- HgCd$_2$S$_2$Te (11$\bar{2}$0) in P3m1, 8.6 Å slab: PW91 (remark: doubtful: it includes the strain energy of another functional's geometry) surface energy 0.17 J/m^2
- W$_2$Nb$_2$S$_7$Se in Pm, neutral vacancy on the S sublattice (site 7 of 7), 24-atom supercell: LDA (remark: doubtful) near-Fermi-level density of states (DOS, window half-width ≈ 0.4 eV) 0.489 states/eV per atom
- ordered In$_{0.4}$Al$_{0.6}$As in Cm, neutral vacancy on the As sublattice (site 4 of 5), 30-atom host supercell, chemical potentials taken from the elemental phases: LAK (remark: doubtful: it includes the strain energy of another functional's geometry) E$_f$ 2.07 eV
- Nb$_3$Cl$_8$ in P$\bar{3}$m1, neutral vacancy on the Cl sublattice (site 4 of 4), 44-atom supercell: PBE+D3(BJ) average outward displacement of the defect's nearest neighbors 0.037 Å, max. displacement of host atoms 0.110 Å
- Sn$_3$Si$_8$Ge in P31m: MACE-MPA-0 (machine-learned potential) isotropic aggregate V$_P$ 5.496 km s⁻¹, isotropic aggregate V$_S$ 2.949 km s⁻¹, θ$_D$ from elastic constants 338.8 K
- Sc2O3 in P-3m1, (0001) surface, 5.5 Å film: PBE computed direct gap E$_g$,dir 3.979 eV [experiment: bulk Sc2O3 (cubic, Ia-3): band gap = 6.0 eV]
- ordered GeSe$_{0.5}$Te$_{0.5}$ (010) in Cm, 8.1 Å slab: PBEsol surface energy 0.33 J/m^2
- ordered Sc$_{0.6}$In$_{0.4}$N (100) in C2/m, 9.2 Å slab: PBEsol work function 5.18 eV
- SrCaGe in Pnma: SevenNet-l3i5 (machine-learned potential) formation enthalpy -0.62 eV/atom
- Nb$_2$TaBaO$_6$ in Amm2, neutral native Nb interstitial, 30-atom host supercell, chemical potentials taken from the elemental phases: MACE-MPA-0 (machine-learned potential) E$_f$ 1.38 eV
- ThCu2Si2 in I4/mmm, Sr substituting for Th, 1 in 5: r2SCAN unit-cell edge length a 4.117 Å, unit-cell parameter c 9.813 Å, mean dopant–neighbour distance over the 16 closest atoms 3.183 Å, per-atom volume change ΔV/V$_0$ 0.648 %
- HfTiTe4 in P-3m1, Bi substituting for Hf, 1 in 4: PBE+D3(BJ) unit-cell edge length a 3.872 Å, unit-cell parameter c 12.87 Å, mean dopant–neighbour distance over the 6 closest atoms 3.020 Å, per-atom volume change ΔV/V$_0$ 3.849 %
- ZnCdPF (11$\bar{2}$0) in P$\bar{6}$m2, 6.1 Å slab: LDA surface energy 0.51 J/m^2
- ordered Ge$_{0.5}$Si$_{0.5}$O$_2$ in Cmmm, Ge-site Fe, 1 in every 4 substituted: PBE total spin magnetic moment of the cell 1.999 Bohr magnetons, maximum site-projected spin moment 1.585 Bohr magnetons
- CrSiTe$_3$ in R$\bar{3}$: r2SCAN computed maximum gap around the Fermi energy 0.677 eV, computed energy gap between occupied and unoccupied states 0.677 eV [experiment: band gap = 0.4 eV (layered rhombohedral R-3, single crystal, 300 K, UV-visible absorption)]
- SnZrS$_4$ in P2/m: PBE+D3(BJ) (remark: doubtful) G$_{VRH}$ 19.87 GPa, Hill Young's modulus E$_H$ 49.90 GPa, Voigt-Reuss-Hill Poisson ratio ν$_{VRH}$ 0.256
- CdZnW2O8 in P2: PET-MAD-S 1.6 (machine-learned potential) G$_{VRH}$ 35.58 GPa, Hill Young's modulus E$_H$ 98.04 GPa, Voigt-Reuss-Hill Poisson ratio ν$_{VRH}$ 0.378, isotropic aggregate V$_P$ 4.781 km s⁻¹, isotropic aggregate V$_S$ 2.118 km s⁻¹, θ$_D$ from elastic constants 313.0 K
- RbCsSiBrI$_5$ (010) in Imm2, 7.9 Å slab: HSE06@PBE computed direct gap E$_g$,dir 1.486 eV
- Ti$_2$ZrN$_3$ in P$\bar{3}$m1: PW91 near-Fermi-level density of states (DOS, window half-width ≈ 0.2 eV) 0.355 states/eV per atom
- ordered In$_{0.5}$Ga$_{0.5}$Se in R3m, nanosheet, 3 layers thick: HSE06@PBE computed direct gap E$_g$,dir 1.375 eV
- MoNbS$_4$ in P$\bar{3}$m1, S-site As (site 4 of 4), 4.17% As-doped: r²SCAN+D3(BJ) unit-cell edge length a 3.261 Å, unit-cell parameter c 24.31 Å, mean dopant–neighbour distance over the 3 closest atoms 2.534 Å, per-atom volume change ΔV/V$_0$ 0.190 %
- Zn6S5Se in P3m1, neutral Zn vacancy (site 2 of 6), 36-atom cell, from the pure elements: PBEsol E$_f$ 3.13 eV
- SiCO$_4$ (010) in Cc, 11.7 Å slab: PBE surface energy 0.51 J/m^2
- GaIn$_5$N$_6$ in P3m1, In-site Zn (site 2 of 5), 1 in every 15 substituted: r2SCAN unit-cell edge length a 3.469 Å, unit-cell parameter c 16.96 Å, mean dopant–neighbour distance over the 4 closest atoms 2.041 Å, per-atom volume change ΔV/V$_0$ -1.430 %